crystal	space group	case	functional	remark	V/N [Å^3/atom]	experimental value
ScAl3N4	Amm2, orthorhombic	Amm2-ordered	DFT (PBEsol)	-	11.4	-
wurtzite ZnTe	P63mc	+3% biaxial strain in the (11-20) plane	CHGNet 0.3.0 (machine-learned potential)	-	30.3	unstrained ZnTe (P63mc): volume 27.59 Å³/atom (diffraction)
Fe3Co3Pt4	P3m1, trigonal	-	DFT (PBEsol)	-	12.9	-
YZrNO2	I2_12_12_1, orthorhombic	P = 4 GPa	SevenNet-0 (machine-learned potential)	-	13.4	-
niobium disulfide	R-3m, rhombohedral	-2% strain applied along the [11-20] axis	HSE06+D3(BJ)	-	18.1	-
W4S6TeSe	P1	-	rev-vdW-DF2	-	19.3	-
Ag2PbSiO4	I-4	-	DFT (PBEsol)	-	14.1	-
PtP	R-3m	-	PET-MAD-S 1.6 (machine-learned potential)	-	16.5	-
SnH3BrClF	Pnma, orthorhombic	-	rVV10	-	20.2	-
Ba3BiAs4	Immm	+0.75% uniaxial strain along [001]	DFT (PBEsol)	-	32.8	-
Cd3Zn2Te4Se	Cm, monoclinic	P = 6 GPa	DFT (r2SCAN)	-	28.0	-
Mn5Co3Ni6	Cm, monoclinic	-	DFT (PBEsol)	doubtful	10.3	-
Bi4Te3	R-3m, rhombohedral	-	rev-vdW-DF2	-	35.0	-
Cr2Mn3Al	P4/mmm, tetragonal	-	DFT (r2SCAN)	-	11.2	-
MgCdZn4Te6	P3m1, trigonal	-	hybrid DFT (HSE06)	-	30.8	-
zircon-type ScPO4	I41/amd	+0.8% uniaxial strain along [100]	DFT (PBEsol)	-	10.5	unstrained ScPO4 (I41/amd): volume 10.50 Å³/atom (diffraction)